Computed values

CdInPS in R3m / r2SCAN / elastic stiffness constant C33: 113.7 GPa / elastic stiffness constant C44: 21.95 GPa / Poisson's ratio (Voigt–Reuss–Hill average): 0.324 / aggregate compressional wave velocity VP: 4.597 km/s / transverse acoustic velocity vT in polycrystalline form: 2.349 km/s / Debye temperature derived from elastic moduli: 265.7 K
NiNbO3 in R-3c / LDA / net magnetic moment μ: 0.20 μB/atom
RbCuF6 in R-3, on the lattice of RbAuF6 / HSE06 / calculated energy band gap: 2.63 eV
C6H12N2S4 in P-1, at 1 GPa / LDA (remark: doubtful) / hole eff. mass (directional harmonic avg.): 1.881 m₀
Zr2Nb2CN in P3m1 / PBEsol / formation enthalpy: -0.87 eV/atom
PdNi2Sn in P4/mmm / r2SCAN / cell volume per atom: 13.8 Å³ per atom
IrCuZn6 in Pmm2 / r2SCAN / cell volume per atom: 13.4 Å³ per atom
Cd2BiPO6 in Cmc21 / mBJ / calculated direct gap Eg,dir: 4.138 eV
ScZrCoZn in P4mm / MS1 (remark: doubtful: it includes the strain energy of another functional's geometry) / formation enthalpy: -0.43 eV/atom
Li5MnPt6 in Immm, on the lattice of Mg5MnPt6 / r²SCAN+rVV10 / average DOS within approximately ±0.4 eV of the Fermi level: 0.463 states/eV per atom / spin polarization near the Fermi level: 14.02 % / largest local magnetic moment (spin contribution): 4.100 μ_B
Hf2FePtSb2 in I-42d, +2.4% biaxial strain in the (001) plane, other dimensions held / HSE06 / mean distance to the closest neighbouring atom: 2.677 Å / d_min(Hf–first shell): 2.673 Å / longest Hf–X distance (X = first-shell neighbor): 3.375 Å
HgAlNO in Pmma / r2SCAN / CBM effective mass: 0.58 m₀
TaRuCu4 in F-43m / SevenNet-l3i5 (machine-learned potential) / lowest optical-branch frequency at the BZ center (negative for an imaginary mode): 80.87 1/cm
MnIr2Ge in Fm-3m / r2SCAN / formation enthalpy: -0.30 eV/atom
MgPdNiIn in F-43m / PBEsol / elastic stiffness constant C44: 74.68 GPa / Poisson's ratio (Voigt–Reuss–Hill average): 0.376
HfCu2Zn in P4/mmm, on the lattice of TiCu2Zn / PBEsol / bulk elastic modulus: 191 GPa
MoCo4Al5 in P4/mmm, -3% biaxial strain in the (100) plane / MS-PBEl (remark: doubtful: the average over energy may be far from the value at the Fermi level itself, and can even change the other way) / average DOS within approximately ±0.2 eV of the Fermi level: 0.553 states/eV per atom
tin(II) sulfide in P63/mmc / HSE06 (remark: doubtful: it includes the strain energy of another functional's geometry) / energy per atom referenced to the Imm2 structure: 112.5 meV/atom
NbRu5Al4 in P4/mmm, at 1.5 GPa / LDA / average DOS within approximately ±0.2 eV of the Fermi level: 0.623 states/eV per atom
LuLF in I41/a / LDA / cell volume per atom: 11.0 Å³ per atom
MoMnTe4 in P-3m1 / HSE06 / calculated energy band gap: 0.00 eV
Al6AsP5 in Cm, +1% uniaxial strain along [001] / PBEsol / hole eff. mass (directional harmonic avg.): 0.336 m₀ / energy difference ΔE with respect to the unstrained lattice: 0.752 meV/atom / uniaxial normal stress (compression negative): 1.196 GPa
Ir4Fe in R-3m / N12 / average DOS within approximately ±0.2 eV of the Fermi level: 1.078 states/eV per atom / spin polarization near the Fermi level: -3.96 % / largest local magnetic moment (spin contribution): 2.252 μ_B
ordered Hf0.8Zr0.2S2 in C2/m, +3% shear strain between [010] and [001] / evGW0@r²SCAN / calculated direct gap Eg,dir: 2.057 eV
Pt5CuZn4 in P4/mmm / LDA / average DOS within approximately ±0.2 eV of the Fermi level: 0.265 states/eV per atom
B20 chromium monogermanide in P213, at 9 GPa / PBEsol+DMFT / maximum dynamically screened moment of a d shell in the paramagnetic state: 0.743 μ_B / largest instantaneous d-shell magnetic moment: 2.107 μ_B / quasiparticle mass enhancement factor m*/mb: 1.765
potassium lanthanum sulfide in R-3m / PBEsol / a-axis lattice constant: 4.243 Å / cell parameter along the c axis: 21.68 Å / D_calc: 3.568 g/cc / mean distance to the closest neighbouring atom: 2.966 Å; vs observed: a = 4.265, c = 21.929 Å (300 K, diffraction)
CsAlSe2O8 in P-3m1, at 8 GPa / PBEsol (remark: doubtful) / hole eff. mass (directional harmonic avg.): 1.700 m₀
LaNiRhSn2 in P4/nmm / r²SCAN+rVV10 / average DOS within approximately ±0.2 eV of the Fermi level: 0.482 states/eV per atom
ordered Hg0.5Mg0.5S in R3m / PBEsol / D_calc: 5.008 g/cc / mean distance to the closest neighbouring atom: 2.474 Å / a-axis lattice constant: 4.097 Å / cell parameter along the c axis: 19.78 Å / ⟨d⟩ from the Mg site to its 4 NNs: 2.460 Å
Zr2BP in Cmcm / rev-vdW-DF2 / average DOS within approximately ±0.2 eV of the Fermi level: 0.361 states/eV per atom
PbGe3O8 in C2/m, -1.6% uniaxial strain along [010] / PBEsol / calculated energy band gap: 0.49 eV